{"compound": "GeSi5", "space_group": "Pmma", "system": "-2.4% uniaxial strain along [010]", "method": "Tersoff (force field)", "energy relative to the unstrained structure [meV per atom]": 5.161, "uniaxial stress (tension positive) [GPa]": -3.307}
{"compound": "trigonal LaLuO3", "space_group": "P3m1", "system": "+2% biaxial strain in the (0001) plane", "method": "WC", "mean atomic volume [A^3/atom]": 14.6}
{"compound": "covellite CuS", "system": "+1.2% uniaxial strain along [0001]", "method": "DFT (PBE)", "calculated band gap Eg [eV]": 0.00}
{"compound": "AlB2-type CrB2", "system": "at 8 GPa", "method": "RPBE", "density of states within about 0.2 eV of the Fermi energy [states/eV per atom]": 0.657, "Fermi-surface average of vF [10⁵ m/s]": 3.186, "near-EF spin polarization [%]": 46.76, "maximum site-projected spin moment [μB]": 1.496, "measured": "CrB2 (P6/mmm): ordered moment 0.5 μB (for Cr, in a cycloidal order, by neutron scattering, on a very thin sample)"}